Task: estimate the ωB97X result for Pb2HgSn3Se6 [C2/m].
Answer: calculated smallest direct gap 4.883 eV

Q: What does rev-vdW-DF2 give for Ti2Sn3S4Se6 [P3m1] (remark: doubtful: the gap is so narrow that the bands may be crossed or inverted)?
A: The calculated smallest direct gap is 0.034 eV.

Task: estimate the DFT (r2SCAN) result for ZrGeO4 [C222_1] (keeping the TiGeO4 lattice).
Answer: calculated smallest direct gap 5.297 eV

Task: estimate the hybrid DFT (HSE06) result for In2AlGaTe4 [P1].
Answer: calculated smallest direct gap 0.598 eV

Q: What does N12-SX give for SrMg2P2 [P-3m1] (under uniaxial strain of +0.8% in the [0001] direction)?
A: The calculated smallest direct gap is 2.971 eV, the energy relative to the unstrained cell is 0.423 meV/atom and the uniaxial stress, positive in tension is 0.795 GPa.

Q: What does hybrid DFT (HSE06) give for rock-salt InN (under uniaxial strain of +1.5% in the [110] direction)?
A: The calculated smallest direct gap is 1.749 eV, the energy relative to the unstrained cell is 2.468 meV/atom and the uniaxial stress, positive in tension is 4.171 GPa.
When unstrained InN (P63mc) is measured, the band gap is 0.72 eV.

Task: estimate the HSE12s result for Cs2PtF6 [Fm-3m].
Answer: calculated smallest direct gap 5.643 eV

Task: estimate the RS-DDH result for Ba2LuTaO6 [Fm-3m].
Answer: calculated smallest direct gap 5.676 eV